Calculated properties

Calculations on Li3BiS4 (I-42m) with PET-OMAD-S (machine-learned potential) yield a wavenumber of the lowest-lying optical phonon at the Brillouin zone centre (negative if imaginary) of 98.86 cm-1.

With r²SCAN+SOC, we obtain for Zn2Pt5Cu (I4/mmm) a ΔHf of -0.4 eV atom⁻¹.

Calculations on tetragonal PdPtMg2 (P4/mmm, tetragonal) with PET-OMat-S (machine-learned potential) yield a wavenumber of the lowest-lying optical phonon at the Brillouin zone centre (negative if imaginary) of 89.70 cm-1.

With DFT (r2SCAN), we obtain for tetragonal CoNbSi (P4/nmm, tetragonal) a ΔHf of -0.7 eV atom⁻¹.

Calculations on rhombohedral Sn4Co2Pd (R-3m, rhombohedral) with BEEF-vdW yield a ΔHf of -0.1 eV atom⁻¹.

With DFT (r2SCAN), we obtain for tetragonal ZnNiV4 (P4/mmm, tetragonal) a unit cell dimension a of 2.510 Å, a lattice parameter c of 12.15 Å, a density of 7.109 g/cm3 and an average nearest-neighbor distance ⟨dNN⟩ of 2.510 Å.

Calculations on tetragonal CuNb (P4/mmm, tetragonal) with DFT (r2SCAN) yield a density of 8.790 g/cm3, an average nearest-neighbor distance ⟨dNN⟩ of 2.750 Å, a unit cell dimension a of 2.750 Å, a lattice parameter c of 3.908 Å and an avg. NN distance at the Cu site (12 neighbors) of 2.754 Å.

Calculations on orthorhombic ZnPt2Rh (Cmmm, orthorhombic) (-4.5% isotropic strain within the (001) plane) with hybrid DFT (HSE06) yield a wavenumber of the lowest-lying optical phonon at the Brillouin zone centre (negative if imaginary) of 82.17 cm-1.

Experiment gives unstrained ZnTe (F-43m) an electron mobility of 340 cm²/(V s) (298 K) and a hole mobility of 100 cm²/(V s) (298 K). With PBEsol on HSE06 bands+SOC, we obtain for wurtzite ZnTe (P63mc, hexagonal) ([1-100], [11-20] shear strain component = +5.4%) an electron mobility (directional average, 300 K) of 1251 cm2/V·s and a one-third of the trace of the hole mobility tensor at 300 K of 197.1 cm2/V·s.

With r²SCAN+rVV10, we obtain for trigonal SrClI (P3m1, trigonal) a wavenumber of the lowest-lying optical phonon at the Brillouin zone centre (negative if imaginary) of 91.34 cm-1.

With HISS, we obtain for tetragonal WTi2 (I4/mmm, tetragonal) (-1.5% isotropic strain within the (001) plane) a calculated band gap of 0.0 eV.

Calculations on monoclinic CaSr3BaO5 (Cm, monoclinic) with DFT (PBEsol) yield a mean high-frequency relative permittivity of 3.990 and a direction-averaged n(0) of 1.998.

Calculations on YAlF6 (Fm-3m) with hybrid DFT (HSE06) yield a calculated band gap of 9.6 eV.

Calculations on tetragonal Pd4NiCoFe2P4 (I-42m, tetragonal) with DFT (PBEsol) yield a compression modulus of 211 GPa.

With DFT (PBEsol), we obtain for tetragonal InRh2Nb2 (I4/mmm, tetragonal) a density of states within about 0.4 eV of the Fermi energy of 0.831 states/eV per atom and an ω_max(Γ) of the simulation cell of 248.1 cm-1.

With MACE-MPA-0 (machine-learned potential), we obtain for monoclinic Sn2InCu6Rh3 (C2/m, monoclinic) a G_VRH of 56.68 GPa, a VRH-averaged elastic modulus E of 150.7 GPa, an ω_max(Γ) of the simulation cell of 211.0 cm-1, a RhCu2In–RhCu2Sn mixing energy (P4/mmm endmembers as reference) of -5.339 meV per atom, a VRH Poisson's ratio of 0.329 and a longitudinal sound velocity vl (polycrystalline) of 4.747 km/s.

Calculations on orthorhombic GaKO2 (Pna21, orthorhombic) with DFT (PBEsol) yield a calculated band gap of 3.2 eV.

Calculations on tetragonal ZnFe2Ti3 (P4/mmm, tetragonal) (external pressure of 7.5 GPa) with hybrid DFT (HSE06) yield an atomic volume of 13 Å^3/atom.

Calculations on cubic Hg4Cd3ZnMg4 (P-43m, cubic) (lattice fixed to that of Mg4ZnCd3In4) with DFT (LDA) yield a density of states within about 0.4 eV of the Fermi energy of 0.388 states/eV per atom.

Calculations on monoclinic NaSbOCl4 (C2/m, monoclinic) with rVV10 (remark: without LO-TO splitting) yield a highest Γ-point phonon frequency of 729 cm-1.

Calculations on cubic IrCdNaH6 (F-43m, cubic) with DFT (r2SCAN) yield a wavenumber of the lowest-lying optical phonon at the Brillouin zone centre (negative if imaginary) of 68.79 cm-1.

With AM05, we obtain for orthorhombic NiLaO3 (Imma, orthorhombic) ([010], [001] shear strain component = +1.5%) a density of states within about 0.2 eV of the Fermi energy of 0.389 states/eV per atom.

In experiments on V (Im-3m), the resistivity is 19 μΩ cm (273 K). With DFT (PBEsol), we obtain for body-centered cubic V an intrinsic resistivity at 300 K of 24 uOhm cm.

Calculations on monoclinic GaB3N4 (Cm, monoclinic) with PET-OMAD-S (machine-learned potential) yield a ΔHf of -0.9 eV atom⁻¹.